DFT results

La_{i}^{×} in La2YPt2 (P4/mbm) (30-atom cell, from the pure elements) was studied in vdW-DF-C09 (remark: doubtful: it includes the strain energy of another functional's geometry), where its defect formation energy equals 2.61 eV.
Within r²SCAN, Pb_{Fe} in Cs4KLiFe2F12 (R-3m) (1 in 4) is found to have a net μ_spin per cell of 16 μ_B and a largest local spin magnetic moment μ_spin of 4.145 μ_B.
Within mBEEF, IrB3 (P63/mmc) is found to have a N(E) within ~0.4 eV of E_F of 0.396 states/eV per atom.
Within r²SCAN+rVV10, a (11-20)-oriented surface of LaAgSeTe (R-3m) (11.8 Å film) is found to have a surface energy per unit area of 0.59 J m-2.
A (11-20)-oriented surface of YScCTe (P63mc) (5.5 Å film) was studied in HSE (remark: doubtful: this k-mesh is coarse for a metal), where its E_vac − E_VBM equals 4.45 eV.
Sc3SeS2 (Immm) was studied in HSE12s, where its calculated band gap E_g equals 0.00 eV.
Within GGA-PBEsol, a (110)-oriented surface of RuRh2Ga3 (P4/mmm) (8.5 Å film) is found to have a N(E) within ~0.2 eV of E_F of 0.599 states/eV per atom.
Within HSE, N_{O} (site 14 of 15) in Magnéli phase Ti8O15 (1 in 30) is found to have a net μ_spin per cell of 3 μ_B and a largest local spin magnetic moment μ_spin of 0.519 μ_B.
Within r²SCAN, a (010)-oriented surface of potassium tetrafluoromanganate(III) (KMnF4) (P21/c) (7.7 Å film) is found to have a largest local spin magnetic moment μ_spin of 3.381 μ_B.
Within PET-MAD-S 1.6 (machine-learned potential), a neutral Se vacancy (site 2 of 9) in Ta2Sn3SSe9 (P3m1) (45-atom cell, from the pure elements) (remark: doubtful: it includes the strain energy of another functional's geometry) is found to have a defect formation energy of 2.49 eV.
Within GGA-PBEsol, HfIr2In (I4/mmm) is found to have a Debye temperature Θ_D from the average sound velocity of 324.0 K.
A 2D slab of Ge2PtSe2Te2 (C2/m) (1 layer) was studied in DFT-LDA, where its EA equals 4.95 eV.
Sr3PtGa3Ge2 (P-62m) was studied in HSE12s, where its calculated band gap E_g equals 0.00 eV.
Within r²SCAN+SOC, a (100)-oriented surface of Ti5Te (Cmmm) (4.0 Å film) is found to have a N(E) within ~0.2 eV of E_F of 1.325 states/eV per atom.
Ti_{Hf} in HfFe4Ge6 (I-42m) (1 in 4) was studied in GGA-PBEsol, where its calculated largest gap near E_F equals 0.305 eV and its calculated energy separation between the highest filled and lowest empty states equals 0.305 eV.
A (110)-oriented surface of Ti4WCo3 (P4/mmm) (4.3 Å film) was studied in r²SCAN, where its surface energy per unit area equals 2.17 J m-2.
Within r²SCAN+rVV10, ZrTiTe4 (P2/m) is found to have an a-axis lattice constant of 6.643 Å, a cell length b of 3.891 Å and a cell length c of 6.750 Å. When it is measured, c = 6.55 Å (X-ray diffraction, on the paper's own axes).
Within TPSS, a neutral N vacancy (next to 3 Al and 1 In) in ScInAl2N4 (P3m1) (32-atom cell) (remark: doubtful) is found to have a calculated largest gap near E_F of 1.493 eV.
Ti_{Al}^{×} (site 4 of 6) in Ti3TaPt2Al6 (Imm2) (24-atom cell) was studied in r²SCAN (remark: doubtful: the average over energy may be far from the value at the Fermi level itself, and can even change the other way), where its N(E) within ~0.4 eV of E_F equals 0.671 states/eV per atom.
Within HSE, a (11-20)-oriented surface of Ni7Cu2 (P-31m) (8.5 Å film) (remark: doubtful: the cells may be in different spin or electronic states, so their differences needn't come from the stated change) is found to have a N(E) within ~0.2 eV of E_F of 0.237 states/eV per atom, a spin polarization ratio near the Fermi energy of -17.60 % and a largest local spin magnetic moment μ_spin of 1.007 μ_B.
Within MACE-MPA-0+D3(BJ) (machine-learned potential), W_{Al} in chalcopyrite silver thioaluminate (1 in 10) is found to have a substitutional energy of 3.93 eV.
Within r²SCAN, a (110)-oriented surface of RuCuAl3 (I4mm) (6.6 Å film) is found to have a work function φ of 4.60 eV.
Al4NP3 (R3m) was studied in HSE, where its calculated band gap E_g equals 1.19 eV.
Within DFT-LDA, Ni_{Mg}^{×} (site 2 of 3) in Mg6CrNiO8 (P4/mmm) (32-atom cell) is found to have a N(E) within ~0.4 eV of E_F of 0.239 states/eV per atom, a spin polarization ratio near the Fermi energy of -42.66 %, a net μ_spin per cell of 10.93 μ_B and a largest local spin magnetic moment μ_spin of 3.156 μ_B.